Simulation summary

[PBE0+SOC] Li2SiSeO6 [No. 146]: calculated smallest valence-to-conduction band gap at the same k-point = 6.626 eV, G_VRH = 56.42 GPa, Young's modulus (Voigt–Reuss–Hill average) = 143.8 GPa, elastic modulus C11 = 371.8 GPa, elastic modulus C12 = 119.7 GPa, elastic modulus C13 = 9.64 GPa
[MACE-MPA-0 (machine-learned potential)] intermetallic HfMn3Zn8 [No. 156]: lowest q = 0 optical phonon frequency ν_opt (minus sign if imaginary) = 15.22 cm⁻¹
[r2SCAN+D3(BJ)] CSe2 [No. 136]: density = 3.040 g cm⁻³, mean nearest-neighbour (NN) spacing = 1.693 Å, average distance from the Se site to its first coordination shell = 1.693 Å
[HSE06+D3(BJ)] Li3PO4 [No. 62]: calculated smallest valence-to-conduction band gap at the same k-point = 7.894 eV; vs lab value: optical gap 8.16 eV (single crystal, 293 K, optical absorption edge at K = 100 cm-1)